DFT results

Q: What does rVV10 give for C$_{10}$H$_{6}$B$_{2}$F$_{4}$N$_{4}$ [C2/m] (under 6 GPa)?
A: The lowest optical-branch frequency at the BZ center (negative for an imaginary mode) is 102.1 cm-1.

Task: estimate the MACE-MPA-0 (machine-learned potential) result for YCo$_{2}$Al$_{2}$ [I4/mmm].
Answer: bulk elastic modulus 115 GPa

Task: estimate the rev-vdW-DF2 result for Al$_{4}$Se$_{3}$S [P3m1].
Answer: theoretical lowest direct bandgap 2.029 eV

Task: estimate the PET-MAD-S 1.6 (machine-learned potential) result for AgHg2InSe4 [C2].
Answer: volume 28.8 Å^3/atom

Q: What does GGA-PBEsol give for Ta8Ru [I4/mmm] (-1.5% biaxial strain in the (100) plane)?
A: The volume is 16.9 Å^3/atom.

Q: What does vdW-DF-cx give for BaLa$_{4}$Y$_{4}$ [I4/mmm]?
A: The volume is 34.1 Å^3/atom.

Task: estimate the rigid-ion Morse (force field) result for rutile-type ZrO$_{2}$.
Answer: volume 12.8 Å^3/atom
In experiments on ZrO2 (P21/c), the volume is 11.72 Å³/atom (diffraction).

Task: estimate the LDA result for C2F6Hg2O6S2 [P-1] (at 6 GPa).
Answer: harmonic average of the effective mass of holes over crystal directions 4.994 mₑ

Task: estimate the r²SCAN result for Co$_{4}$NiVS$_{8}$ [R3m].
Answer: max. atomic spin moment m$_{s}$ 2.127 μB

Task: estimate the r²SCAN result for Sc$_{4}$BiSe$_{3}$ [I4/mmm].
Answer: ΔE$_{f}$ -1.52 eV/atom

Q: What does r²SCAN give for L12-ordered Cu$_{3}$Ag?
A: The volume is 13.0 Å^3/atom.

Q: What does rVV10 give for C$_{10}$H$_{16}$N$_{4}$O$_{4}$ [P2$_{1}$/c] (under 3 GPa)?
A: The volume is 8.2 Å^3/atom.
Experiment gives C10H16N4O4 (P21/c) at ambient pressure a volume of 9.65 Å³/atom (diffraction).